{"formula": "Zr2Co3Al", "sg": "P63/mmc", "case": "(10-10) surface, 4.4 Å film", "xc": "PBEsol+SOC", "magnetic moment per atom [Bohr magnetons per atom]": 0.24}
{"formula": "Co3Pt4Ni2", "sg": "C2/m", "case": "(001) surface, 15.0 Å film", "xc": "EAM (force field)", "surface energy [J/m2]": 2.61}
{"formula": "ordered Ta0.5Nb0.5WS4", "sg": "P-6m2", "case": "antimony replacing sulfur (SbS) (site 2 of 4), 1/24 substitution", "xc": "HSE06+D3(BJ)", "DOS within ~0.4 eV of E_F [states/eV per atom]": 0.425}
{"formula": "AlTi2W", "sg": "P4/mmm", "case": "neutral aluminum on the tungsten site (AlW), 32-atom cell, μ_i = μ_i(pure element)", "xc": "HSE06 hybrid DFT", "remark": "doubtful: it includes the strain energy of another functional's geometry", "formation energy E_f [eV]": -0.77}
{"formula": "AgGaP2Se6", "sg": "P-31c", "case": "tin replacing gallium (SnGa), 1/4 substitution", "xc": "r2SCAN+D3(BJ)", "energy of substitution [eV]": 0.70}
{"formula": "H6K2Mn", "sg": "Fm-3m", "xc": "mTASK", "electron band mass [m_0]": 1.09}
{"formula": "PtNi3Ge4", "sg": "Pm", "xc": "LAK", "remark": "doubtful: it includes the strain energy of another functional's geometry", "heat of formation [eV/atom]": -0.21}
{"formula": "CoMnV6", "sg": "P4/mmm", "case": "neutral manganese on the cobalt site (Mn_Co), calculated in a cell of 32 atoms", "xc": "r2SCAN meta-GGA", "average outward movement of the atoms coordinating the defect site [Å]": -0.016, "largest displacement magnitude among host-lattice atoms [Å]": 0.016}
{"formula": "Li4O12Ti5", "sg": "C2/c", "measured": "Li4O12Ti5 (alloy, Fd-3m): band gap 3.14 eV (film, 295 K, spectroscopic ellipsometry)", "xc": "DFT-LDA", "calculated widest DOS gap near the Fermi level E_F [eV]": 2.677, "calculated E_gap (HOMO-LUMO) [eV]": 2.677}
{"formula": "AsFeSe(010) slab", "sg": "P2_1/c", "case": "t_film = 11.6 Å", "xc": "HLE16", "valence band maximum below the vacuum level [eV]": 5.77}
{"formula": "F2O6P2Sn", "sg": "P-3", "xc": "SevenNet-l3i5+D3(BJ) (machine-learned potential)", "G_Hill [GPa]": 21.08, "E_Hill [GPa]": 48.02, "elastic constant C11 [GPa]": 78.74, "elastic constant C12 [GPa]": -3.48, "elastic constant C13 [GPa]": 12.30, "elastic constant C33 [GPa]": 22.65}
{"formula": "Sr2Ca2SbBiO", "sg": "I4mm", "case": "(100) surface, 9.5 Å film", "xc": "r2SCAN meta-GGA", "CBM depth below vacuum [eV]": 2.43}
{"formula": "Pt8Ta(110) slab", "sg": "I4/mmm", "case": "t_film = 5.9 Å", "xc": "GGA-PBEsol", "DOS within ~0.2 eV of E_F [states/eV per atom]": 0.975}
{"formula": "CuMo4Nb5", "sg": "P4/mmm", "case": "neutral copper on the molybdenum site (CuMo) (8-fold site), calculated in a cell of 40 atoms", "xc": "GGA-PBEsol", "DOS within ~0.4 eV of E_F [states/eV per atom]": 0.793}
{"formula": "CoSn2(100) slab", "sg": "I4/mcm", "case": "t_film = 12.6 Å", "xc": "GGA-PBEsol", "surface energy [J/m2]": 1.02}
{"formula": "CsK2Sb", "sg": "Fm-3m", "case": "(110) surface, 6.0 Å film", "measured": "bulk CsK2Sb (Fm-3m): band gap 1.0 eV", "xc": "HSE06 hybrid DFT", "calculated min. direct gap [eV]": 0.563}